First-principles data

LaCo2As3 [C2/c, no. 15]; r²SCAN+rVV10 (remark: the magnetic order is undecided); largest atomic magnetic moment: 0.98 Bohr magnetons; μ0M: 0.13 T; magnitude of the spin polarisation P at the Fermi energy: 5 %; energy advantage of parallel spin alignment over the best alternative arrangement: 1 meV per magnetic atom
VSeF2 [P21/c]; r²SCAN+U+rVV10; largest atomic magnetic moment: 1.55 Bohr magnetons; μ0M: 0.00 T; energy advantage of parallel spin alignment over the best alternative arrangement: -17 meV per magnetic atom
Fe5Si3 [I4/mcm, no. 140]; r²SCAN; largest atomic magnetic moment: 2.26 Bohr magnetons; μ0M: 0.00 T; magnitude of the spin polarisation P at the Fermi energy: 0.00 %; energy advantage of parallel spin alignment over the best alternative arrangement: -14 meV per magnetic atom; vs expt.: Fe5Si3 (D8_8 (Mn5Si3 type), P63/mcm): ordered moment = 1.55 μB (for Fe, 0 K, 6g site); Fe5Si3 (P63/mcm): saturation magnetisation = 0.75 T
Sr2CrOsO6 [C2/m, no. 12]; r²SCAN+U; largest atomic magnetic moment: 2.25 Bohr magnetons; μ0M: 0.00 T; energy advantage of parallel spin alignment over the best alternative arrangement: -221 meV per magnetic atom; vs expt.: Sr2CrOsO6 (R-3): ordered moment = 2.03 μB (for Cr, give or take 0.3, at 2 K, by neutron diffraction, on a powder); Sr2CrOsO6 (R-3): saturation moment per atom = 0.022 μB (polycrystal, 4.5 K, vibrating-sample magnetometry up to 35 T)
LiCuZnMn3O8 [P2_13, no. 198]; r²SCAN+U; largest atomic magnetic moment: 2.74 Bohr magnetons; μ0M: 0.76 T; energy advantage of parallel spin alignment over the best alternative arrangement: 11 meV per magnetic atom
Ti3AuSb5 [P2_1/m, no. 11]; r²SCAN+rVV10 (remark: the magnetic order is undecided); largest atomic magnetic moment: 0.38 Bohr magnetons; energy advantage of parallel spin alignment over the best alternative arrangement: -1 meV per magnetic atom
La2NiMnO6 [P21/c]; r²SCAN+U; largest atomic magnetic moment: 2.73 Bohr magnetons; μ0M: 0.50 T; energy advantage of parallel spin alignment over the best alternative arrangement: 30 meV per magnetic atom; vs expt.: net moment = 0.495 μB/atom (roughly, at 5 K, from the saturation magnetisation, on a polycrystal); La2NiMnO6 (double perovskite): ordered moment = 3 μB (ceramic, for Mn, neutron diffraction)
SnVO2 [P2_1/c, no. 14]; r²SCAN+U+rVV10 (remark: the magnetic order is undecided); largest atomic magnetic moment: 1.50 Bohr magnetons; μ0M: 0.00 T; magnitude of the spin polarisation P at the Fermi energy: 0.00 %; energy advantage of parallel spin alignment over the best alternative arrangement: -3 meV per magnetic atom
Li2Hf4V3N9 [C2/m, no. 12]; r²SCAN; largest atomic magnetic moment: 1.17 Bohr magnetons; μ0M: 0.00 T
Ni2Cu3 [R-3m, no. 166]; r²SCAN (remark: the magnetic order is undecided); largest atomic magnetic moment: 0.71 Bohr magnetons; μ0M: 0.00 T; magnitude of the spin polarisation P at the Fermi energy: 0.00 %; energy advantage of parallel spin alignment over the best alternative arrangement: -2 meV per magnetic atom
chromium germanium carbide MAX phase; r²SCAN; largest atomic magnetic moment: 1.94 Bohr magnetons; μ0M: 0.00 T; magnitude of the spin polarisation P at the Fermi energy: 0.00 %; energy advantage of parallel spin alignment over the best alternative arrangement: -52 meV per magnetic atom
Mn2Co3Ga3 [Fmmm, no. 69]; r²SCAN; largest atomic magnetic moment: 3.46 Bohr magnetons; μ0M: 1.34 T; magnitude of the spin polarisation P at the Fermi energy: 13 %; energy advantage of parallel spin alignment over the best alternative arrangement: 51.2 meV per magnetic atom
Ti6Fe7Zn5 [P-3m1, no. 164]; r²SCAN; largest atomic magnetic moment: 2.64 Bohr magnetons; μ0M: 0.38 T; magnitude of the spin polarisation P at the Fermi energy: 9 %
CuMnFeO4 [P4_122, no. 91]; r²SCAN; largest atomic magnetic moment: 3.58 Bohr magnetons; μ0M: 0.00 T; energy advantage of parallel spin alignment over the best alternative arrangement: -199 meV per magnetic atom
CaCuGe2O6 [C2/c]; r²SCAN+U; largest atomic magnetic moment: 0.76 Bohr magnetons; μ0M: 0.00 T; energy advantage of parallel spin alignment over the best alternative arrangement: -4 meV per magnetic atom
BiScIrO6 [P21212]; r²SCAN+rVV10; largest atomic magnetic moment: 0.83 Bohr magnetons; μ0M: 0.00 T; magnitude of the spin polarisation P at the Fermi energy: 0.00 %; energy advantage of parallel spin alignment over the best alternative arrangement: -66 meV per magnetic atom
BaSr5As3 [P-1, no. 2]; r²SCAN (remark: the magnetic order is undecided); largest atomic magnetic moment: 0.08 Bohr magnetons; μ0M: 0.02 T; magnitude of the spin polarisation P at the Fermi energy: 19 %
Cs2NiAs2 [Cmcm, no. 63]; r²SCAN (remark: the magnetic order is undecided); largest atomic magnetic moment: 0.10 Bohr magnetons; μ0M: 0.00 T; magnitude of the spin polarisation P at the Fermi energy: 0.00 %; energy advantage of parallel spin alignment over the best alternative arrangement: -4 meV per magnetic atom
cobalt orthogermanate (Co2GeO4) [I-42d, no. 122]; r²SCAN; largest atomic magnetic moment: 2.42 Bohr magnetons; μ0M: 0.00 T; energy advantage of parallel spin alignment over the best alternative arrangement: -24 meV per magnetic atom; vs expt.: Co2GeO4 (cubic, Fd-3m): ordered moment = 3.2 μB (for Co, 4.2 K)
Ta2Ni3Si [P63/mmc]; r²SCAN; largest atomic magnetic moment: 0.57 Bohr magnetons; μ0M: 0.44 T; magnitude of the spin polarisation P at the Fermi energy: 5 %; energy advantage of parallel spin alignment over the best alternative arrangement: 17 meV per magnetic atom
Fe3NbO6 [Cc, no. 9]; r²SCAN; largest atomic magnetic moment: 3.58 Bohr magnetons; μ0M: 0.00 T; energy advantage of parallel spin alignment over the best alternative arrangement: -34 meV per magnetic atom
Co2FeRuS5 [I-4m2, no. 119]; r²SCAN+rVV10; largest atomic magnetic moment: 3.12 Bohr magnetons; μ0M: 0.07 T; magnitude of the spin polarisation P at the Fermi energy: 4 %; energy advantage of parallel spin alignment over the best alternative arrangement: -62 meV per magnetic atom
Cu3Be2O5 [Pmmm, no. 47]; r²SCAN+U; largest atomic magnetic moment: 0.65 Bohr magnetons; μ0M: 0.00 T; energy advantage of parallel spin alignment over the best alternative arrangement: -16 meV per magnetic atom
Y2MnAl3 [R-3m]; r²SCAN; largest atomic magnetic moment: 3.73 Bohr magnetons; μ0M: 0.34 T; magnitude of the spin polarisation P at the Fermi energy: 35 %; energy advantage of parallel spin alignment over the best alternative arrangement: 7 meV per magnetic atom
EuTiCr3As5 [P3m1, no. 156]; r²SCAN; largest atomic magnetic moment: 6.68 Bohr magnetons; μ0M: 0.00 T; magnitude of the spin polarisation P at the Fermi energy: 2 %; energy advantage of parallel spin alignment over the best alternative arrangement: -59 meV per magnetic atom
CaVN2 [R-3m, no. 166]; r²SCAN; largest atomic magnetic moment: 0.84 Bohr magnetons; μ0M: 0.00 T; magnitude of the spin polarisation P at the Fermi energy: 0.00 %; energy advantage of parallel spin alignment over the best alternative arrangement: -20 meV per magnetic atom
VCu2Zn [P4/nmm, no. 129]; r²SCAN; largest atomic magnetic moment: 1.60 Bohr magnetons; μ0M: 0.00 T; magnitude of the spin polarisation P at the Fermi energy: 0.00 %
chromium(III) fluoride (CrF3) [Pnma, no. 62]; r²SCAN+U; largest atomic magnetic moment: 2.39 Bohr magnetons; μ0M: 0.00 T; energy advantage of parallel spin alignment over the best alternative arrangement: -10 meV per magnetic atom; vs expt.: CrF3 (rhombohedral VF3 type, R-3c): ordered moment = 3 μB (for Cr, neutron diffraction)
MnScTiO5 [P2_1/m, no. 11]; r²SCAN+U (remark: the magnetic order is undecided); largest atomic magnetic moment: 3.30 Bohr magnetons; μ0M: 0.48 T; energy advantage of parallel spin alignment over the best alternative arrangement: 0.0 meV per magnetic atom
Cu2CrO5 [I41/a]; r²SCAN; largest atomic magnetic moment: 0.57 Bohr magnetons; μ0M: 0.00 T; energy advantage of parallel spin alignment over the best alternative arrangement: -19 meV per magnetic atom
Os2FeAl [P-3m1]; r²SCAN; largest atomic magnetic moment: 2.78 Bohr magnetons; μ0M: 0.00 T; magnitude of the spin polarisation P at the Fermi energy: 0.00 %; energy advantage of parallel spin alignment over the best alternative arrangement: -54 meV per magnetic atom
FeMoF6 [P2/c]; HSE; largest atomic magnetic moment: 4.10 Bohr magnetons; μ0M: 0.15 T; energy advantage of parallel spin alignment over the best alternative arrangement: -76 meV per magnetic atom